Simulation summary

r2SCAN predicts that Na4ClF3 (space group Pm-3m) (remark: doubtful: it includes the strain energy of another functional's geometry) has a formation energy referenced to the Fm-3m phases of NaCl and NaF of 140.4 meV/atom.

PBE gives GaBNP (space group P3m1) (ε_biax = +3% in the (0001) plane, all other strains zero) a reciprocal of the direction-averaged inverse hole effective mass of 0.373 m0.

PBEsol gives ScGaN2 (space group P3m1) (pressurized to 10 GPa) a lowest optical phonon frequency at Γ (imaginary shown as negative) of 146.8 cm-1, a lattice thermal conductivity (κxx + κyy + κzz)/3 at 300 K of 37.81 W/(m·K), a κL perpendicular to c at 300 K of 42.57 W/(m·K), a lattice thermal conductivity parallel to c (300 K) of 28.31 W/(m·K) and a κl,avg (300 K, no isotope scattering) of 38.58 W/(m·K).

PBEsol predicts that cubic Na2S has a volume per atom of 22.9 Å³ per atom. When it is measured, the volume is 23.39 Å³/atom (diffraction).

revTPSS predicts that In2NP (space group P3m1) has a DOS within ~0.2 eV of EF of 0.125 states/eV per atom.

PBEsol gives wurtzite CdS (remark: doubtful) a κL perpendicular to c at 300 K of 14.33 W/(m·K). Experiment gives it a thermal conductivity of 14 W/(m K) (greenockite, in the basal plane).

PBEsol gives rutile SnO2 (space group P42/mnm) a volume per atom of 12.2 Å³ per atom. When it is measured, the volume is 11.92 Å³/atom (diffraction).

PET-OMAD-S (machine-learned potential) gives antifluorite Na2Se (space group Fm-3m) a lattice thermal conductivity (κxx + κyy + κzz)/3 at 300 K of 3.370 W/(m·K) and a κl,avg (300 K, no isotope scattering) of 3.399 W/(m·K).

PBE predicts that rock-salt ZrN (space group Fm-3m) has a DOS within ~0.4 eV of EF of 0.339 states/eV per atom.

PBEsol on HSE06 bands + SOC gives AlBN2 (space group R3m) (+3% biaxial strain in the (0001) plane) a directionally averaged electron mobility at 300 K of 138.8 cm2/V·s, a mean electron mobility in the plane of strain at 300 K of 120.6 cm2/V·s and an electron mobility perpendicular to the strained plane at 300 K of 175.3 cm2/V·s.

PBEsol predicts that half-Heusler TiNiGe (space group F-43m) (at 3 GPa) (remark: without LO-TO splitting) has a top zone-centre optical mode of 298 cm-1.

rigid-ion Morse (force field) predicts that rock-salt SrO (-0.5% (111) biaxial strain) has an E_strained − E_unstrained of 0.306 meV/atom and a mean biaxial stress (tension positive) of -0.579 GPa.

PBEsol predicts that bcc V (+1.5% (110) biaxial strain) has a volume per atom of 13.1 Å³ per atom. Experiment gives unstrained V (Im-3m) a volume of 13.94 Å³/atom (diffraction).

PET-MAD-S 1.6 (machine-learned potential) gives MgCNi3 (space group Pm-3m) (-1% biaxial strain in the (001) plane) a lowest optical phonon frequency at Γ (imaginary shown as negative) of 151.8 cm-1.

HSE06@PBE predicts that Al4P3As (space group P-4m2) (cell parameters taken from Ga4P3As) has a theoretical direct band gap of 2.165 eV.

PBE0@PBE predicts that cristobalite-type BAsO4 (space group I-4) (pressurized to 9 GPa) has a theoretical direct band gap of 7.957 eV.